r2SCAN meta-GGA predicts that Y2Sc2AlInN6 (Cm) has an average volume per atom of 12.3 A^3/atom. PET-OMAD-S (machine-learned potential) gives orthorhombic GeSc2Se2Te2 (Imm2) an average volume per atom of 25.4 A^3/atom. GGA-PBEsol gives rhombohedral ordered PbS0.5Se0.5 (R-3m) an average volume per atom of 26.9 A^3/atom. PET-OMat-S (machine-learned potential) gives hexagonal ordered FeSe0.5Te0.5 (P-6m2) an average volume per atom of 18.1 A^3/atom. Experimentally, GeO2 (P3221) has a volume of 13.54 Å³/atom (298 K, diffraction). rigid-ion Morse (force field) predicts that alpha-quartz GeO2 has an average volume per atom of 16.6 A^3/atom. PET-OMat-S (machine-learned potential) predicts that orthorhombic RuNiGe2 (Pmn21) has an average volume per atom of 14.5 A^3/atom. In experiments on Fe2As (P4/nmm), the volume is 13.10 Å³/atom (diffraction). GGA-PBE predicts that Fe2As (P-62m) has an average volume per atom of 12.6 A^3/atom. r²SCAN+D3(BJ) gives orthorhombic ordered Ba0.5Sr0.5HfO3 (Amm2) (remark: doubtful) an average volume per atom of 14.1 A^3/atom. GGA-PBEsol predicts that trigonal In3PAsSb (P3m1) has an average volume per atom of 29.1 A^3/atom. GGA-PBEsol predicts that TaW (Cmmm) has an average volume per atom of 16.5 A^3/atom. GGA-PBEsol predicts that orthorhombic SnGeSiC (Pmn21) has an average volume per atom of 16.8 A^3/atom. PET-OMat-S+D3(BJ) (machine-learned potential) gives monoclinic ordered Sb2Se1.5TeS0.5 (Pm) an average volume per atom of 27.8 A^3/atom. r2SCAN meta-GGA gives monoclinic ordered In0.25Ga0.25Al0.5Sb (Cm) an average volume per atom of 30.7 A^3/atom. In the lab, CaLi2 (P63/mmc) shows a volume of 28.97 Å³/atom (diffraction). GGA-PBEsol predicts that C14 Laves phase CaLi2 (P63/mmc) has an average volume per atom of 27.1 A^3/atom. MACE-MPA-0 (machine-learned potential) gives monoclinic Mg2Zn (C2/c) an average volume per atom of 19.7 A^3/atom. WC predicts that monoclinic ordered Al0.5Ga0.5As (Cm) has an average volume per atom of 23.2 A^3/atom.